Cs$_2$PuO$_2$Cl$_4$(001) surface (C2/m), 11.8 Å film
functional: HSEsol
magnetic moment: 0.22 Bohr magnetons per atom

Mn$_2$Co$_{21}$B$_6$ (Fm$\bar{3}$m)
functional: DFT-r2SCAN
DOS near E$_F$ (about ±0.4 eV): 0.928 states/eV per atom
spin polarization near the Fermi level: -53.66 %
maximum atom-resolved spin moment: 3.547 μB

Mo2SSeTe2 (Cm, #8), freestanding sheet, 3 monolayers
functional: PET-MAD-S 1.6+D3(BJ) (machine-learned potential)
cleavage energy E$_{cl}$: 0.50 J/m²

Cu4Zn2Si2S6TeSe (Pm)
functional: DFT-r2SCAN
remark: doubtful: it includes the strain energy of another functional's geometry
ΔH$_{mix}$ relative to Cu$_2$ZnSiS$_3$Te (Cc) and Cu$_2$ZnSiS$_3$Se (Cc): 0.047 meV per atom

V$_9$Te$_7$Se (P1)
functional: DFT-r2SCAN
remark: doubtful: it includes the strain energy of another functional's geometry
ΔH$_f$: -0.41 eV per atom

BaPd$_4$Bi$_2$ (P4$_2$/mnm), lead dopant on a bismuth site, 1 in 8
functional: DFT-r2SCAN
DOS near E$_F$ (about ±0.4 eV): 0.531 states/eV per atom

CrZrCN (R3m), (11-20) surface, 9.4 Å film
functional: PBEsol+DMFT
remark: not the ground state
largest local d moment surviving at long times in the paramagnet: 1.605 μB
instantaneous d-shell moment (maximum over sites): 2.361 μB

Cu$_2$ZnSnS$_4$ (I$\bar{4}$2m)
functional: DFT-PBEsol
compression modulus: 80 GPa
measured: Cu2ZnSnS4 (ordered kesterite, I-4): bulk modulus 74 GPa (300 K, high-pressure powder XRD)